r2SCAN+D3(BJ) run on C6H15N3O7 (P2_1, no. 4), under 1.5 GPa (remark: without LO-TO splitting) finished: highest Γ-point phonon frequency = 3449 cm^-1
r²SCAN run on AgScInAl (Pmmm), +1.5% uniaxial strain along [010] finished: maximum first-shell bond length around silver = 3.035 Å, strain averaged over the two transverse directions = -0.417 %
mBEEF run on CsGeBiI6 (P312, no. 149) finished: E_form = -0.8 eV atom⁻¹
r2SCAN-L run on RuCrV2N4 (P3m1, no. 156) finished: N(E) within ~0.2 eV of EF = 0.637 states/eV per atom
GGA-PBEsol run on VNb2TaN4 (Pmm2, no. 25) finished: bulk elastic modulus = 342 GPa
OFR2 run on USi3 (Pm-3m), +1.5% biaxial strain in the (001) plane finished: average volume per atom = 16 Å3/atom [experiment: unstrained USi3 (Pm-3m): volume 16.44 Å³/atom (diffraction)]
r2SCAN+rVV10 run on MoV2Se2Te4 (P3m1, no. 156) finished: E_form = -0.5 eV atom⁻¹
HSE run on Sn3C2 (I-4m2, no. 119) (remark: doubtful: it includes the strain energy of another functional's geometry) finished: E_form = 1.1 eV atom⁻¹
rSCAN run on TaCo5Al4 (P4/mmm) (remark: doubtful: it includes the strain energy of another functional's geometry) finished: E_form = -0.5 eV atom⁻¹
HSE run on TiTaHfCo6Si6 (Fmm2, no. 42) finished: E_form = -0.5 eV atom⁻¹
DFT-LDA run on Ir3Si2 (P-3m1), -2% biaxial strain in the (0001) plane finished: N(E) within ~0.2 eV of EF = 0.204 states/eV per atom, energy difference ΔE with respect to the unstrained lattice = 12.97 meV atom⁻¹, mean in-plane normal stress in the tension-positive convention = -7.069 GPa
DD-RSH-CAM run on GaInO3 (P2/m) finished: theoretical energy gap = 3.8 eV [experiment: GaInO3 (β-Ga2O3 type, C2/m): band gap 3.3 eV (approximate)]
GGA-PBEsol run on Al4NiPtAgCu (Pmmm, no. 47) finished: E_form = -0.5 eV atom⁻¹
MACE-MPA-0 (machine-learned potential) run on BiInZr4 (Cmmm, no. 65) (remark: without LO-TO splitting) finished: highest Γ-point phonon frequency = 142 cm^-1
GGA-PBEsol run on AlCd2NaTe4 (I-42m, no. 121) finished: elastic-constant Debye temperature TD = 146.9 K
GGA-PBEsol run on TaTi2MgO6 (R3, no. 146), (0001)-plane biaxial strain: +0.8% finished: energy difference ΔE with respect to the unstrained lattice = 1.155 meV atom⁻¹, mean in-plane normal stress in the tension-positive convention = 2.347 GPa
HISS run on Sr5Ag (P4/mmm), -2% biaxial strain in the (100) plane finished: N(E) within ~0.2 eV of EF = 0.885 states/eV per atom, energy difference ΔE with respect to the unstrained lattice = 3.848 meV atom⁻¹, mean in-plane normal stress in the tension-positive convention = -0.696 GPa
GGA-PBEsol run on Ga2Hf3 (P4/mbm, no. 127), (001)-plane biaxial strain: +2% (remark: doubtful) finished: energy difference ΔE with respect to the unstrained lattice = 2.970 meV atom⁻¹
GGA-PBEsol run on Co6MnTi (P4/mmm, no. 123), +1.5% equibiaxial strain in (001), other strain components zero (remark: doubtful) finished: N(E) within ~0.2 eV of EF = 1.112 states/eV per atom, spin polarization near the Fermi level = -44.16 %, maximum spin magnetic moment on a single atom = 2.177 μB, energy difference ΔE with respect to the unstrained lattice = 3.585 meV atom⁻¹, mean in-plane normal stress in the tension-positive convention = 3.808 GPa
HSE run on NiMo5Nb6 (Immm, no. 71) finished: E_form = -0.1 eV atom⁻¹
GGA-PBEsol run on ZnMg4S2Se3 (I-4m2) finished: E_form = -1.2 eV atom⁻¹
rev-vdW-DF2 run on SiCl3 (R-3), +0.75% shear strain between [1-100] and [11-20] (remark: doubtful) finished: electron effective mass m* = 1.47 m0
HSE run on AlGa4N2As3 (R3m, no. 160) finished: N(E) within ~0.2 eV of EF = 0.048 states/eV per atom
r²SCAN run on Co2CaBaSi2 (P4mm, no. 99) finished: N(E) within ~0.2 eV of EF = 0.525 states/eV per atom